Compound  Symmetry  System  observed  Theory  Remark  Result
YAgIn  P6<sub>3</sub>/mmc  -  -  r2SCAN meta-GGA  -  unscreened Drude plasma energy 5.08 eV; unscreened plasma energy (minimum over polarisation directions) 4.25 eV; lowest bulk plasmon energy 11.42 eV; plasmonic figure of merit −ε′/ε″ at 633 nm 0.51; solar energy absorption of an opaque layer 44 %; luminous transmittance of a 10 nm thick film 45 %
Pt<sub>5</sub>RhTe<sub>12</sub>  C2/m  -  -  r²SCAN+rVV10  -  nearest-neighbour Rh–Te distance 2.66 Å; nearest-neighbour Pt–Te distance 2.69 Å
Ca<sub>6</sub>Zn<sub>5</sub>Ga  Cmmm  -  -  r2SCAN meta-GGA  -  electric field gradient V<sub>zz</sub> at Ga -0.80 ×10²¹ V/m²; asymmetry parameter η of the Ga EFG tensor 0.09; abs(C<sub>Q</sub>) for Ga 3.33 MHz; max. NQR freq. (Ga) 1.67 MHz
Y<sub>2</sub>MnRu<sub>3</sub>  P6<sub>3</sub>/mmc  -  -  r2SCAN meta-GGA  -  interband part of Im ε(ω) at a photon energy of 0.5 eV 78; interband part of Im ε(ω) at a photon energy of 0.75 eV 66; interband part of Im ε(ω) at a photon energy of 1 eV 52; interband part of Im ε(ω) at a photon energy of 1.25 eV 46; interband part of Im ε(ω) at a photon energy of 1.5 eV 35; interband part of Im ε(ω) at a photon energy of 2 eV 25
CaYMgZn  P4mm  -  -  r2SCAN meta-GGA  -  spectral extent of optical hyperbolicity 0.00 eV; ⟨ε<sub>2</sub>^inter⟩ (800–2500 nm) 32
YCuAu  P-6m2  -  -  r2SCAN meta-GGA  -  orbital-resolved DOS at E<sub>F</sub> for Y 4d (eV⁻¹ per Y atom) 0.83; orbital-resolved DOS at E<sub>F</sub> for Cu 3d (eV⁻¹ per Cu atom) 0.072; orbital-resolved DOS at E<sub>F</sub> for Au 5d (eV⁻¹ per Au atom) 0.058
Pt<sub>7</sub>InP<sub>2</sub>  I4/mmm  -  -  r2SCAN meta-GGA  -  modulus of rigidity (G) 54.9 GPa; Young's modulus 152 GPa; Poisson's ratio ν 0.38; calculated density 16.3 g/cm3; incompressibility K 220 GPa; universal anisotropy index (5G_V/G<sub>R</sub> + K<sub>V</sub>/K<sub>R</sub> − 6) 0.75
Ca<sub>6</sub>As<sub>3</sub>O<sub>2</sub>  I4/mmm  -  -  r2SCAN meta-GGA  -  ⟨q<sub>Bader</sub>⟩(Ca) 1.45 e; ⟨q<sub>Bader</sub>⟩(As) -1.89 e; ⟨q<sub>Bader</sub>⟩(O) -1.51 e
FeSbSe  Pmn21  -  -  r2SCAN meta-GGA  -  E<sub>form</sub> -0.15 eV atom⁻¹
Y<sub>2</sub>Pd<sub>6</sub>B  Fm-3m  -  -  r2SCAN meta-GGA  -  reflectivity at 450 nm 51 %; reflectivity at 550 nm 49 %; reflectivity at 633 nm 52 %; reflectivity at 650 nm 53 %
VMn2As  Fm-3m  -  -  r2SCAN meta-GGA  -  saturation magnetisation μ_0M_s 0.87 T; spin polarization at the Fermi level -71 %
LuSc<sub>2</sub>Pd<sub>4</sub>Si<sub>4</sub>  Immm  -  -  r2SCAN meta-GGA  -  orbital-resolved DOS at E<sub>F</sub> for Lu 5d (eV⁻¹ per Lu atom) 0.76; orbital-resolved DOS at E<sub>F</sub> for Lu 4f (eV⁻¹ per Lu atom) 0.002; orbital-resolved DOS at E<sub>F</sub> for Sc 3d (eV⁻¹ per Sc atom) 0.65; orbital-resolved DOS at E<sub>F</sub> for Pd 4d (eV⁻¹ per Pd atom) 0.28; orbital-resolved DOS at E<sub>F</sub> for Si 3p (eV⁻¹ per Si atom) 0.38
Sr<sub>6</sub>PdSb<sub>2</sub>  P-62m  -  -  r²SCAN+rVV10  -  orbital-resolved DOS at E<sub>F</sub> for Sr 4d (eV⁻¹ per Sr atom) 0.37; orbital-resolved DOS at E<sub>F</sub> for Pd 4d (eV⁻¹ per Pd atom) 0.062; orbital-resolved DOS at E<sub>F</sub> for Sb 5s (eV⁻¹ per Sb atom) 0.008; orbital-resolved DOS at E<sub>F</sub> for Sb 5p (eV⁻¹ per Sb atom) 0.11
La<sub>4</sub>Au  I4/m  -  -  r2SCAN meta-GGA  -  single-crystal elastic constant C16 4.3 GPa
Ag<sub>3</sub>AsO<sub>4</sub>  P-43n  -  optical gap 1.55 eV (from a Tauc plot for direct transitions, at an unstated temperature, by diffuse reflectance, on a powder)  HSE06 hybrid DFT  -  theoretical energy gap 1.25 eV
MgTe  R3m  -  -  r²SCAN+rVV10  -  K/μ 3.01; v<sub>l</sub> 3.84 km s⁻¹; S-wave velocity V<sub>S</sub> 1.84 km s⁻¹; mean sound speed 2.07 km s⁻¹; Debye temperature 191 K; κ<sub>min</sub> 0.40 W/(m K)
ZrGe  Cmcm  -  -  r2SCAN meta-GGA  -  interband part of Im ε(ω) at a photon energy of 0.5 eV 55; interband part of Im ε(ω) at a photon energy of 0.75 eV 41; interband part of Im ε(ω) at a photon energy of 1 eV 32; interband part of Im ε(ω) at a photon energy of 1.25 eV 27; interband part of Im ε(ω) at a photon energy of 1.5 eV 22; interband part of Im ε(ω) at a photon energy of 2 eV 19
CaRuIr<sub>2</sub>Ga<sub>4</sub>  R-3m  -  -  r2SCAN meta-GGA  metallic, and in good metals electrons carry most of the heat  K/μ 1.88; v<sub>l</sub> 4.39 km s⁻¹; S-wave velocity V<sub>S</sub> 2.45 km s⁻¹; mean sound speed 2.73 km s⁻¹; Debye temperature 318 K; κ<sub>min</sub> 0.79 W/(m K)
quaternary Heusler MnCoNiSn  F-43m  -  -  r2SCAN meta-GGA  -  interband part of Im ε(ω) at a photon energy of 3 eV 14; interband part of Im ε(ω) at a photon energy of 5 eV 7.2
Ca<sub>2</sub>Au<sub>3</sub>Sn  Pmm2  -  -  r2SCAN meta-GGA  -  N(E<sub>F</sub>) with SOC 0.40 per eV per atom
Cs<sub>2</sub>TlSbBr<sub>6</sub>  P2<sub>1</sub>/c  -  -  r²SCAN+rVV10  -  valence-band hole effective mass at an angle of 2° to the reciprocal axis c* 0.20 m₀; hole eff. mass (b direction) 0.25 m₀; effective mass of holes at 2° to the a-axis 0.27 m₀
Zr<sub>4</sub>RuRh<sub>3</sub>  P4/mmm  -  -  r2SCAN meta-GGA  -  ⟨ε<sub>2</sub>^inter⟩ (800–2500 nm) 27
SrSeS<sub>2</sub>  C2/c  -  -  r²SCAN+rVV10  -  DOS effective mass m<sub>d</sub>* of the conduction band 0.58 m₀; conduction-band effective DOS at 300 K 1.1e+19 cm^-3; energy separation to the next conduction band 0.17 eV; m<sub>h</sub> 2.1 m₀; valence-band density-of-states effective mass 5.0 m₀; N<sub>v</sub> at 300 K 2.8e+20 cm^-3
C<sub>11</sub>H<sub>19</sub>NO<sub>8</sub>  P2<sub>1</sub>  -  -  r²SCAN+rVV10  -  ⟨q<sub>Bader</sub>⟩(C) 0.64 e; ⟨q<sub>Bader</sub>⟩(H) 0.20 e; ⟨q<sub>Bader</sub>⟩(O) -1.22 e; ⟨q<sub>Bader</sub>⟩(N) -1.04 e
RbCO  I4/mmm  -  -  r2SCAN meta-GGA  -  DOS effective mass m<sub>d</sub>* of the conduction band 0.65 m₀; conduction-band effective DOS at 300 K 1.3e+19 cm^-3; energy separation to the next conduction band 1.59 eV; m<sub>h</sub> 3.3 m₀; valence-band density-of-states effective mass 12 m₀; N<sub>v</sub> at 300 K 1.1e+21 cm^-3
Ca<sub>2</sub>RhSb<sub>2</sub>  C2/m  -  -  r²SCAN+rVV10  -  electric field gradient V<sub>zz</sub> at Rh 5.68 ×10²¹ V/m²; asymmetry parameter η of the Rh EFG tensor 0.31
Zr<sub>12</sub>Co<sub>5</sub>Bi  Immm  -  -  r2SCAN meta-GGA  -  average volume per atom 19.9 Å3/atom
Y<sub>2</sub>TiPt<sub>3</sub>Ga<sub>4</sub>  P-4m2  -  -  r2SCAN meta-GGA  -  theoretical band gap with SOC 0.00 eV
RhIrGaAl  F-43m  -  -  r2SCAN meta-GGA  -  modulus of rigidity (G) 86.0 GPa; Young's modulus 230 GPa; Poisson's ratio ν 0.34; calculated density 12.1 g/cm3; incompressibility K 233 GPa; universal anisotropy index (5G_V/G<sub>R</sub> + K<sub>V</sub>/K<sub>R</sub> − 6) 0.60
PdPt<sub>7</sub>Si<sub>2</sub>  I4/mmm  -  -  r2SCAN meta-GGA  -  E<sub>form</sub> -0.49 eV atom⁻¹
EuAl<sub>3</sub>AmO<sub>7</sub>  Cmm2  Mössbauer hyperfine parameters of 151Eu  -  r2SCAN meta-GGA  -  isomer shift at Eu nuclei (EuF<sub>3</sub> standard) -8.8 mm/s
Ti<sub>3</sub>PdAl<sub>2</sub>C  Fd-3m  -  -  r2SCAN meta-GGA  metallic, and in good metals electrons carry most of the heat  K/μ 1.83; v<sub>l</sub> 7.34 km s⁻¹; S-wave velocity V<sub>S</sub> 4.13 km s⁻¹; mean sound speed 4.59 km s⁻¹; Debye temperature 567 K; κ<sub>min</sub> 1.5 W/(m K)